According to DFT (r2SCAN), laurionite-type lead hydroxyiodide has a theoretical bandgap energy of 3.24 eV.

At the a relaxation time of 10 fs in r²SCAN with spin-orbit coupling level, NaCdSb [Pnma] (temperature: 600, doping: 20) shows a peak thermoelectric power factor (PF) for electrons at 600 K with a constant relaxation time of 10 fs of 17.8 μW/(cm K²) and a maximum p-type power factor at 600 K (τ = 10 fs) of 13.2 μW/(cm K²).

According to r²SCAN+rVV10, Zr6RuTe2 [P-62m] has a spectral width of the hyperbolic region of 0.00 eV, a chroma C* of 3, a perceptual lightness L* of 79, an a* value of 0.00, a b* color value (+ yellow, − blue) of 3 and a lowest plasma energy ħω_p over all polarisations of 2.17 eV.

According to r²SCAN+rVV10, LiAu2P [I41/amd] has a theoretical minimum direct band gap of 1.49 eV.

At the PBE, for the best-conducting or the mean polarisation level, Ta2BSe2 [P-3m1] (wavelength: 633, thickness: 10) shows a lowest plasmon resonance energy (max-conductivity or avg. polarization) of 19.75 eV.

At the r²SCAN, of the electrons alone, at long wavelengths level, SnF3 [R-3] shows a refraction index of 1.620 and a Δn of 0.045.

According to r²SCAN with spin-orbit coupling, TlBa2BiS4 [Cm] has a r2SCAN+SOC band gap of 1.01 eV.

At the DFT (PBEsol) level, YAlSn2 [P4/mmm] shows an enthalpy of formation of -0.46 eV/atom.

At the vdW-DF3-opt2 level, lanthanum monoxide [P4/nmm] shows a magnetic moment of 0.00 μB/atom.

At the DFT (r2SCAN) level, MgMoN2 [P63/mmc] shows a density of 6.39 g/cm3 and a cohesion energy of 5.30 eV/atom.

At the DFT (PBEsol) level, ScCuZnAl [F-43m] shows a lowest principal resistivity ρ_min at 300 K (phonon scattering only) of 10.23 μΩ·cm, a ratio of the largest to the smallest principal resistivity of 1.00, a phonon-limited electrical resistivity at 77 K from the Ziman formula of 1.64 μΩ·cm, a relative temperature coefficient of the electron-phonon resistivity, d(ln ρ)/dT, at 300 K of 0.37 % per K, an electron momentum relaxation time at 300 K (Drude model) of 14.5 fs and a Drude plasma frequency ω_p from PBEsol of 5.75 eV.

At the DFT (r2SCAN) level, LaAl [Cmcm] shows an enthalpy of formation of -0.47 eV/atom.

At the DFT (PBE) level, AlB2-type titanium diboride shows a cell volume per atom of 8.6 Å3/atom. Experimentally, TiB2 (P6/mmm) has a volume of 8.55 Å³/atom (diffraction).

According to r²SCAN+rVV10, potassium [P63/mmc] has a density of 0.87 g/cm3, a cohesion energy of 0.92 eV/atom and a DOS at E_F of 0.749 per eV per atom. Experimentally, K (Im-3m) has a density of 860 kg/m³ (at STP) and a cohesive energy of 21.3 kcal/mol (298 K).

According to r²SCAN+rVV10, Ba2NiTiO6 [R-3m] has a magnetic moment of 0.00 μB/atom.

At the hybrid DFT (HSE06) level, Na2LiCu3Se3 [Imm2] shows a cell volume per atom of 18.3 Å3/atom.

According to DFT (PBEsol), Sr3Tl13 [Im-3m] (wavelength: 532, thickness: 10) has a b* color value (+ yellow, − blue) of 3, a chroma C* of 3, a flat-surface absorptance averaged over the solar spectrum of 18 %, a visible light transmittance of a film 10 nm thick of 30 %, a spectral width of the hyperbolic region of 0.00 eV and a reflectance difference between polarizations at 532 nm of 0 points.

At the an independent-particle absorption spectrum (r²SCAN+D4, shifted to HSE06's gap) level, HfTi2Se3S3 [R3] (remark: by direct transitions alone, 0.51 eV above the indirect gap) shows a threshold energy hν for an absorption coefficient of 1 per micron of 1.13 eV.

At the r²SCAN+rVV10 level, Cd2ZnTe3 [Cc] shows an enthalpy of formation of -0.52 eV/atom.

According to r²SCAN+rVV10, LiVWO6 [Cm] has an enthalpy of formation of -2.43 eV/atom.

According to hybrid DFT (HSE06), CaGaSnH [P3m1] has a theoretical bandgap energy of 0.71 eV.

According to DFT (r2SCAN), lanthanum sulfide bromide [P21/c] has a high-frequency dielectric constant ε_∞ of 4.82, a wavenumber of the lowest optical phonon at the Γ point of 41 cm⁻¹, a highest Γ-point phonon frequency including LO–TO splitting of 321 cm⁻¹ and a mean infrared-active phonon frequency of 109 cm⁻¹.

At the r²SCAN+rVV10 level, NaPbLaCl6 [P3] shows a wavenumber of the lowest optical phonon at the Γ point of 38 cm⁻¹, a highest Γ-point phonon frequency including LO–TO splitting of 243 cm⁻¹ and a mean infrared-active phonon frequency of 65 cm⁻¹.

According to DFT (r2SCAN), alpha-sodium monouranate (remark: without LO-TO splitting) has a top zone-centre optical mode of 760 cm⁻¹.